Simulation summary

KCl, (110) film, about 9 Å thick, with Na for the outermost K by PBE → mean distance to the nearest neighbour 2.866 Å, height between the outermost atoms 6.325 Å, distance from a replaced site to the nearest atom of the rest of the film 2.747 Å
orthorhombic VO2 (Pnma, #62), P_O center (2-fold site), 1-in-16 replacement by LDA+U → computed widest gap near the Fermi level 0.768 eV, computed gap between filled and empty levels 0.768 eV; vs measured: undoped VO2 (monoclinic M): band gap 0.7 eV (approximate, insulating low-temperature phase)
2H-TaS2, Se_S center, 1-in-16 replacement by PBE+D3(BJ) → lattice constant a 3.311 Å, lattice constant c 11.79 Å, mean distance from the doped site to its 3 nearest neighbours 2.605 Å, change in volume per atom 1.052 %
rhombohedral LiFe6Ge4 (R-3m, #166) by PW91 (remark: doubtful: it includes the strain energy of another functional's geometry) → formation energy -0.16 eV per atom
cubic CdF2 by LDA → computed smallest direct gap 3.192 eV; vs measured: smallest direct gap 8.7 eV
SiO2 (Ima2), neutral O vacancy (site 3 of 3), 36-atom cell, Si-rich by PET-OMat-S (machine-learned potential) → formation energy 1.04 eV
VTaC2, (11-20) film, about 9 Å thick ({110} on the underlying cubic axes) by PBE → lattice constant a 5.267 Å, lattice constant b 5.328 Å, mean distance to the nearest neighbour 2.085 Å, height between the outermost atoms 7.758 Å
HfSSe, freestanding sheet by HSE06 → computed widest gap near the Fermi level 1.430 eV, computed gap between filled and empty levels 1.430 eV
LaAlSi (I41md), neutral La vacancy, 30-atom cell, from the pure elements by WC (remark: doubtful: it includes the strain energy of another functional's geometry) → formation energy 4.43 eV
LiFeSSe (P3m1), (11-20) surface, 3.5 Å film by LDA (remark: doubtful) → work function 4.89 eV
rhombohedral NaLiNb2O6 (R3, #146), Li_i[0] center, supercell of 40 atoms by mBJ (remark: doubtful) → net spin moment of the cell 0.333 μB, largest spin moment on one atom 0.069 μB
fluorite-type CoSi2, Zn_Co center, 1-in-8 replacement by PBEsol → density of states within about 0.4 eV of the Fermi level 0.261 states/eV per atom
HfMoN2 (P3m1), neutral N vacancy, 36-atom cell, from the pure elements by PET-OMat-S (machine-learned potential) → formation energy 0.83 eV
rhombohedral ordered Ta0.6Nb0.4C (R-3m, #166), Hf_Ta center (site 1 of 2), 11.1% Hf-doped by PBE → density of states within about 0.4 eV of the Fermi level 0.329 states/eV per atom
rhombohedral BiFeO3 (R3c) by LDA → largest spin moment on one atom 3.808 μB; vs measured: ordered moment 3.9 μB (for Fe, give or take 0.2, including the spin that spreads onto neighbouring oxygen, at 5 K, by inelastic neutron scattering, on a single crystal)
alpha-MnTe, (11-20) surface plane, t_film = 6.3 Å by LDA (remark: not the ground state; doubtful: it includes the strain energy of another functional's geometry) → surface energy 0.74 J/m²
trigonal Mo2C (P-3m1, #164), (11-20) surface plane, t_film = 4.6 Å by PBE → surface energy 2.99 J/m²
FeAlF5 (Immm), (100) surface, 7.2 Å film by vdW-DF-C09 → electron affinity 4.68 eV
tetragonal CaMnBi2 (P4/nmm, #129), (100) surface plane, t_film = 6.8 Å by PBE (remark: not the ground state) → work function 3.31 eV
Pt2CdGa3 (Pn-3m) by PBEsol → volume 18.4 Å³ per atom
CoAl6, (100) film, about 9 Å thick ({310} on the underlying cubic axes) by r2SCAN+rVV10 → computed band gap 0.00 eV
trigonal In6PAs3Sb2 (P3m1, #156), As_In[0] center (site 1 of 6), 36-atom supercell, referenced to the pure elements by LDA (remark: doubtful: it includes the strain energy of another functional's geometry) → formation energy 0.45 eV
rhombohedral Ti2Te2P (R-3m, #166), freestanding sheet, 1 monolayer by r2SCAN+D3(BJ) → work function 5.01 eV
Co2Ni2As3P (Pmm2) by LDA (remark: doubtful: the cell and its end members may not have kept one structure) → energy of mixing from CoNiAs2 and CoNiP2 in the Pmma structure 10.94 meV/atom
monoclinic SnSSe (C2/m, #12), freestanding sheet, 1 monolayer by r2SCAN+D3(BJ) → cleavage energy 0.29 J/m²
rhombohedral PtCu4Al2 (R3m, #160), Cd_Cu center (next to 3 Al, 6 Cu and 3 Pt), 25% Cd-doped by WC → density of states within about 0.4 eV of the Fermi level 0.363 states/eV per atom
trigonal ordered HfS1.2Se0.8 (P3m1, #156), Bi_Hf center (site 4 of 5), 1-in-15 replacement by PET-OMat-S+D3(BJ) (machine-learned potential) → substitution energy 4.69 eV
monoclinic ordered In0.75Ga0.25N (Cm, #8), (010) surface plane, t_film = 3.4 Å by PBEsol → surface energy 1.19 J/m²
tetragonal RuNi (P4/mmm, #123), (101) surface plane, t_film = 6.4 Å by BLYP (remark: doubtful: it includes the strain energy of another functional's geometry) → surface energy 1.58 J/m²
HfSn2Se6 (C2/m), sheet, 2 layers by r2SCAN+rVV10 → electron affinity 5.61 eV
monoclinic ordered Ge0.8Si0.2 (C2/m, #12), (100) surface plane, slab thickness 17.1 Å, H-passivated by HSE06@PBE → ionization energy 4.73 eV
rutile-type VF2, (001) surface plane, t_film = 6.5 Å by PBEsol → work function 2.43 eV